Simulation summary

| Compound | Symmetry | Theory | Remark | Result | experimental value |
|---|---|---|---|---|---|
| rhombohedral ordered AlP0.2As0.6Sb0.2 | R3m | PET-MAD-S 1.6 (machine-learned potential) | - | single-crystal elastic constant C44 34.22 GPa | - |
| chalcopyrite AgInTe2 | - | DFT (r2SCAN) | - | single-crystal elastic constant C44 20.20 GPa; ν_H 0.345; longitudinal wave velocity of the polycrystalline aggregate 3.228 km s⁻¹; transverse acoustic velocity v_T in polycrystalline form 1.569 km s⁻¹; Debye temperature from elastic wave velocities 161.9 K | longitudinal speed of sound = 3.125 km/s (polycrystal, 295 K, ultrasonic pulse-echo), transverse speed of sound = 1.5 km/s (at room temperature, by ultrasonic pulse-echo, on a polycrystal), Debye temperature = 155.9 K (extrapolated to 0 K) |
| rhombohedral InAlO3 | R3m | MACE-MPA-0 (machine-learned potential) | - | single-crystal elastic constant C44 102.5 GPa; ν_H 0.297; longitudinal wave velocity of the polycrystalline aggregate 7.186 km s⁻¹; transverse acoustic velocity v_T in polycrystalline form 3.860 km s⁻¹; Debye temperature from elastic wave velocities 573.1 K | - |
| beta-Sn3N4 | P6_3/m | SevenNet-0 (machine-learned potential) | - | single-crystal elastic constant C44 19.61 GPa; ν_H 0.373; estimated Vickers hardness (empirical correlation) 4.290 GPa; longitudinal wave velocity of the polycrystalline aggregate 5.001 km s⁻¹; transverse acoustic velocity v_T in polycrystalline form 2.249 km s⁻¹; Debye temperature from elastic wave velocities 291.4 K | Sn3N4 (Fd-3m): nanoindentation hardness = 13 GPa (polycrystal, load 0.003 N, nanoindentation) |
| Li2Ag | R3m | MACE-MPA-0 (machine-learned potential) | - | single-crystal elastic constant C44 7.05 GPa; ν_H 0.367; longitudinal wave velocity of the polycrystalline aggregate 3.332 km s⁻¹; transverse acoustic velocity v_T in polycrystalline form 1.528 km s⁻¹; Debye temperature from elastic wave velocities 196.3 K | - |
| rhombohedral ScSbSe2Te | R3m | MACE-MPA-0+D3(BJ) (machine-learned potential) | - | single-crystal elastic constant C44 30.37 GPa | - |
| rhombohedral Hf2Ti2CN3 | R-3m | PET-OMat-S (machine-learned potential) | - | single-crystal elastic constant C44 168.4 GPa | - |
| trigonal ordered Al0.5In1.5CO | P3m1 | SevenNet-0 (machine-learned potential) | - | single-crystal elastic constant C44 36.49 GPa; maximum phonon frequency at Γ (simulation cell) 727.6 cm⁻¹; ν_H 0.430 | - |
| hexagonal ordered HgS0.5Se0.5 | P6_3mc | Stillinger-Weber (force field) | - | single-crystal elastic constant C44 19.19 GPa; ν_H 0.340; longitudinal wave velocity of the polycrystalline aggregate 3.314 km s⁻¹; transverse acoustic velocity v_T in polycrystalline form 1.631 km s⁻¹; Debye temperature from elastic wave velocities 182.8 K | - |
| rhombohedral Hf2Ti2C3N | R-3m | PET-OMat-S (machine-learned potential) | - | single-crystal elastic constant C44 170.7 GPa; ν_H 0.215 | - |
| WGeSi | I4mm | PET-OMAD-S (machine-learned potential) | - | single-crystal elastic constant C44 151.7 GPa | - |
| CdZn3S3Se | R3m | MACE-MPA-0 (machine-learned potential) | - | single-crystal elastic constant C44 22.33 GPa; ν_H 0.314 | - |
| tetragonal BaCu2B2O6 | I4/mcm | MACE-MPA-0 (machine-learned potential) | not the ground state | single-crystal elastic constant C44 4.82 GPa; maximum phonon frequency at Γ (simulation cell) 1248 cm⁻¹; ν_H 0.324 | - |
| rhombohedral TiTaSi2 | R-3m | PET-OMat-S (machine-learned potential) | - | single-crystal elastic constant C44 89.37 GPa | - |
| hexagonal Mg3Sn | P6_3/mmc | MACE-MPA-0 (machine-learned potential) | - | single-crystal elastic constant C44 11.62 GPa; ν_H 0.356; longitudinal wave velocity of the polycrystalline aggregate 4.148 km s⁻¹; transverse acoustic velocity v_T in polycrystalline form 1.963 km s⁻¹; Debye temperature from elastic wave velocities 232.0 K | - |
| hexagonal TaSiC2 | P6_3mc | PET-MAD-S 1.6 (machine-learned potential) | - | single-crystal elastic constant C44 75.05 GPa | - |